Calculated properties

post-aragonite barium carbonate | r²SCAN (remark: without LO-TO splitting) | highest optical phonon frequency at Γ 1449 1/cm [measured: BaCO3 (Pnma): highest zone-centre phonon 1520 cm⁻¹ (unpolarised Raman)]
γ-indium(II) selenide (R3m), XPS Se 3d5/2 signal | HSE06 | binding energy E_B (E_VBM = 0) 53.06 eV
ordered Mg0.875Cd0.0625Zn0.0625O (P4/mmm) | r²SCAN | per-axis rms displacement of Mg atoms from equilibrium at 0 K 0.048 Å | per-axis rms displacement of Cd atoms from equilibrium at 0 K 0.032 Å | per-axis rms displacement of Zn atoms from equilibrium at 0 K 0.040 Å | per-axis rms displacement of O atoms from equilibrium at 0 K 0.052 Å
LaYO2Se (P21/m) | HSE06 | ε_∞ 4.75 | refractive index 2.18 | birefringence δ 0.106 | sub-bandgap reflectance 0.138 | optical polarizability 13.5 Å³ per formula unit